compound; symmetry; case; experimental value; functional; result
SrTiO3; P63/mmc; -; SrTiO3 (Pm-3m): volume 11.91 Å³/atom (diffraction); r²SCAN; atomic volume 12 Å3/atom
magnesium zinc selenide (MgZn4Se5); P3m1; point defect P_i; -; the study of a defect in DD-RSH-CAM (with r2SCAN's lattice and size correction); "donor level below the CBM (DD-RSH-CAM) 1.74 eV; defect acceptor level above the VBM (DD-RSH-CAM) 2.02 eV; DD-RSH-CAM energy separation between the deepest defect level and the nearer of the VBM and CBM 1.47 eV"
manganese aluminum antimonide (Mn2Al2Sb); C2/m; (201) surface plane; -; r²SCAN; electron work function 4.1 eV
BeZnSi2As4; I-4; point defect Co_Si; -; the study of a defect (r2SCAN, against HSE06's band edges); "mid-gap defect formation energy in the most favourable chemical-potential limit 1.49 eV; formation energy of the defect on its preferred site (Fermi level at midgap, most favourable chemical potentials) 1.49 eV"